First-principles data

When the (10-10) surface plane of Co-Ga-Al compound CoGa<sub>2</sub>Al<sub>6</sub> (space group P-62m) (film 17.8 angstroms in thickness) is calculated with r²SCAN+rVV10, the electronic DOS in a window of about ±0.2 eV centered on the Fermi energy is 0.304 states/eV per atom.
We ran WC on a (100)-oriented Pb<sub>3</sub>SSe<sub>2</sub> surface (space group P2<sub>1</sub>/m) (film 14.8 angstroms in thickness) and found that its IP is 4.77 eV.
We ran r2SCAN on TlCrVI6 (space group P312) and found that its magnetization M is 0.67 Bohr magnetons per atom.
We ran MS0 on the (110) surface plane of V-Mo-Cr compound V<sub>2</sub>MoCr (space group Fm-3m) (film 8.4 angstroms in thickness) (remark: doubtful: it includes the strain energy of another functional's geometry) and found that its surface energy per unit area is 2.99 J m-2.
When a neutral Ga vacancy in V5Ga2Si (space group Fmmm) (32-atom cell) is calculated with r2SCAN, the electronic DOS in a window of about ±0.4 eV centered on the Fermi energy is 0.617 states/eV per atom.
When the neutral titanium vacancy (3-fold site) in Ti<sub>3</sub>SiN<sub>2</sub> (space group P6<sub>3</sub>/mmc) (supercell size: 48 atoms) is calculated with r²SCAN+rVV10, the electronic DOS in a window of about ±0.4 eV centered on the Fermi energy is 0.371 states/eV per atom.
When the neutral gallium vacancy (next to 6 Ga, 4 Hf and 2 Mo) in Hf-Mo-Ga compound Hf<sub>2</sub>MoGa<sub>5</sub> (space group I4/mmm) (32-atom cell, chemical potentials of the pure elements) is calculated with PET-MAD-S 1.6 (machine-learned potential), the formation enthalpy is 1.29 eV.
When palladium thallium selenide (Pd<sub>3</sub>Tl<sub>2</sub>Se<sub>2</sub>) (space group R-3m) is calculated with r2SCAN, the C<sub>33</sub> is 68.09 GPa, the C<sub>44</sub> is 19.77 GPa, the Poisson's ratio (Hill) is 0.355, the polycrystalline longitudinal sound velocity is 2.797 km/s, the isotropic aggregate V<sub>S</sub> is 1.326 km/s and the Debye temperature derived from elastic moduli is 160.3 K.
When a niobium-on-silicon substitution in β-MoSi<sub>2</sub> (space group P6<sub>2</sub>22) (1 out of 18) is calculated with LDA (remark: doubtful: it includes the strain energy of another functional's geometry), the energy of substitution is 2.40 eV.
We ran r2SCAN on the Ti-Al compound TiAl<sub>2</sub> (space group P6<sub>3</sub>/mmc) and found that its volume per atom is 15.8 Å3/atom. In experiments on TiAl2 (Cmmm), the volume is 16.09 Å³/atom (diffraction).
When the (10-10) surface plane of Nb-Ni compound NbNi<sub>2</sub> (space group P6<sub>3</sub>/mmc) (film 8.2 angstroms in thickness) is calculated with PBEsol, the surface energy per unit area is 2.65 J m-2.
When the (010) surface of PdIrTe3 (space group Cmc21) (10.4 Å film) is calculated with PBEsol, the work function φ is 4.88 eV.
We ran HSE06 on Ba<sub>2</sub>Sc<sub>2</sub>CuAgSe<sub>6</sub> (space group Pm) and found that its formation energy referenced to the P21/m phases of BaScCuSe<sub>3</sub> and BaScAgSe<sub>3</sub> is 6.592 meV/atom.
We ran r²SCAN+rVV10 on the (10-10) surface plane of Mo-Ni compound MoNi<sub>5</sub> (space group P-62m) (film 15.1 angstroms in thickness) and found that its surface energy per unit area is 3.03 J m-2.
We ran PBEsol on the (100) surface of CdSnZn2Te4 (space group I-4) (13.0 Å film) (remark: doubtful: the cells may differ in a second way, such as a distortion that only some of them made, so their differences needn't come from the stated change) and found that its EA is 4.15 eV.
When Y2PtCu4Ga3 (space group P-4m2) is calculated with optB88-vdW, the electronic DOS in a window of about ±0.4 eV centered on the Fermi energy is 0.539 states/eV per atom.
We ran r²SCAN+rVV10 on the Nb-W-Co compound NbWCo<sub>4</sub> (space group P-3m1) and found that its electronic DOS in a window of about ±0.4 eV centered on the Fermi energy is 1.414 states/eV per atom.
We ran r2SCAN on the (001) surface plane of calcium palladium phosphide (CaPd<sub>4</sub>P<sub>2</sub>) (space group P4<sub>2</sub>/mnm) (film 3.7 angstroms in thickness) and found that its surface energy per unit area is 1.20 J m-2.
We ran PET-OMat-S (machine-learned potential) on cesium rubidium copper antimonide (Cs<sub>3</sub>Rb<sub>2</sub>CuSb<sub>2</sub>) (space group R-3m) and found that its C<sub>44</sub> is 3.40 GPa, its Poisson's ratio (Hill) is 0.310, its polycrystalline longitudinal sound velocity is 2.246 km/s, its isotropic aggregate V<sub>S</sub> is 1.178 km/s and its Debye temperature derived from elastic moduli is 111.4 K.
We ran LDA on Y<sub>4</sub>SnN<sub>2</sub>S (space group P-6m2) and found that its electronic DOS in a window of about ±0.4 eV centered on the Fermi energy is 0.332 states/eV per atom.
We ran r2SCAN on the (11-20) surface plane of Ru-Rh-Co-Al compound Ru<sub>2</sub>RhCoAl<sub>4</sub> (space group R3m) (film 8.3 angstroms in thickness) (remark: doubtful: it includes the strain energy of another functional's geometry) and found that its surface energy per unit area is 2.47 J m-2.
We ran TM on a sulfur-on-bromine substitution in Ba<sub>2</sub>CN<sub>2</sub>Br<sub>2</sub> (space group C2/m) (1 out of 8) and found that its total magnetic moment per cell is 1 Bohr magnetons and its maximum local spin moment is 0.430 Bohr magnetons.
When Au substituting for Pd (site 3 of 3) in Sr2Pd4Sn3As (space group P-4m2) (1 in 16) is calculated with HSE06 (remark: doubtful: it includes the strain energy of another functional's geometry), the energy of substitution is 0.70 eV.
When the (11-20) surface plane of calcium lanthanum phosphide (CaLa<sub>2</sub>P) (space group R-3m) (film 4.0 angstroms in thickness) is calculated with HISS+SOC, the electronic DOS in a window of about ±0.2 eV centered on the Fermi energy is 0.971 states/eV per atom.
When Li<sub>4</sub>Al<sub>2</sub>GaBSe<sub>8</sub> (space group C2) is calculated with TASK (remark: doubtful), the CBM effective mass is 0.61 m0.
When a sulfur-on-polonium substitution in FrHPo (space group Amm2) (1 out of 12) is calculated with r2SCAN, the energy of substitution is 0.26 eV.
When the (10-10) surface plane of indium nickel fluoride (InNiF<sub>6</sub>) (space group R-3) (film 5.8 angstroms in thickness) is calculated with LDA, the maximum local spin moment is 1.925 Bohr magnetons.
When β-Ti<sub>3</sub>Au is calculated with HSE06, the electronic DOS in a window of about ±0.4 eV centered on the Fermi energy is 0.651 states/eV per atom.
When HfTaW2Si4C8 (space group Cm) is calculated with PET-MAD-S 1.6 (machine-learned potential), the volume per atom is 12.0 Å3/atom.
We ran r2SCAN on Rb<sub>2</sub>SSe<sub>2</sub> (space group Cmc2<sub>1</sub>) and found that its harmonic average of the effective mass of holes over crystal directions is 2.824 m0, its VRH shear modulus G is 7.54 GPa, its Young's modulus (Voigt–Reuss–Hill average) is 19.22 GPa, its Poisson's ratio (Hill) is 0.274, its polycrystalline longitudinal sound velocity is 2.619 km/s and its isotropic aggregate V<sub>S</sub> is 1.462 km/s.
When a neutral calcium self-interstitial in calcium lanthanum aluminum silicide (CaLaAl<sub>2</sub>Si<sub>2</sub>) (space group P-3m1) (24-atom cell, chemical potentials of the pure elements) is calculated with GAM (remark: doubtful: it relaxed to a cell whose proportions differ from the given one's by over 8%), the formation enthalpy is 2.58 eV.
When a 2D form of SnInS<sub>2</sub>Br (space group P2<sub>1</sub>/m) (2L) is calculated with LDA, the EA is 5.01 eV.